formula, symmetry, case, experiment, method, remark, volume [Å3/atom]
Sc3PtMn2, "P4/mmm, #123", -, -, r2SCAN, -, 19
SrLa2Te2F4, "I4/mmm, #139", -, -, r2SCAN, -, 21
ordered Mg0.25Cd0.5Hg0.25Te, "P3m1, #156", ordered P3m1 structure with 30% unlike-atom pairs, -, PBEsol, -, 34
InBi (indium monobismuthide), "P4/nmm, #129", "(110) biaxial strain, ε = +1.6%", unstrained InBi (P4/nmm): volume 29.88 Å³/atom (diffraction), PBEsol, doubtful: it relaxed to a cell whose proportions differ from the given one's by over 8%, 30